Simulation summary

| Compound | Symmetry | Method | Magnetic moment per atom [μB per atom] | lab value |
|---|---|---|---|---|
| layered perovskite NiK2F4 | - | r2SCAN+U | 0.0 | - |
| InRhSbO6 | P-31c | DFT (r2SCAN) | 0.1 | - |
| PuNaF5 | P-1 | r2SCAN+U | 0.6 | - |
| Bi2FeZr3Sc3 | P-62m | DFT (r2SCAN) | 0.3 | - |
| Ni9CuGe2 | P4/mmm | DFT (r2SCAN) | 0.3 | - |
| LaRuGa3 | Pm-3m | DFT (r2SCAN) | 0.0 | - |
| CoZnI4 | I4_1/a | r2SCAN+U+rVV10 | 0.0 | - |
| PaCe2Na3S6 | C2/m | DFT (r2SCAN) | 0.3 | - |
| Pd4Cr | I4/m | DFT (r2SCAN) | 0.0 | - |
| OsNiLa2O6 | R-3 | r2SCAN+U | 0.0 | - |
| Ga3Co8Mn4Si | R-3m | DFT (r2SCAN) | 1.1 | - |
| VMnIrZn | F-43m | DFT (r2SCAN) | 0.6 | - |
| FeYbPoO6 | P-31c | r2SCAN+U | 0.0 | - |
| UNiCaS3 | Cmcm | DFT (r2SCAN) | 0.3 | - |
| Rh5V4Sb5 | I-4 | DFT (r2SCAN) | 0.0 | - |
| NaAgCuF6 | P42nm | r2SCAN+U | 0.0 | - |
| Mn3BaGe2 | P6_3/mmc | DFT (r2SCAN) | 0.6 | - |
| Bi2Co2Hf5 | Cmce | DFT (r2SCAN) | 0.0 | - |
| MnSb4S7 | C2/m | r2SCAN+rVV10 | 0.0 | - |
| Fe3Sn | Pmmn | DFT (r2SCAN) | 2.0 | Fe3Sn (P63/mmc): net moment = 1.7 μB/atom (at 2 K, by SQUID magnetometry, on a single crystal) |
| monoclinic 6H-perovskite Ir2CaBa3O9 | - | DFT (r2SCAN) | 0.0 | - |
| Ag3RbCs4F12 | I4/mmm | DFT (r2SCAN) | 0.1 | - |
| CoZrBC | P4/nmm | DFT (r2SCAN) | 0.0 | - |
| Pt4Ru | I4/m | DFT (r2SCAN) | 0.1 | - |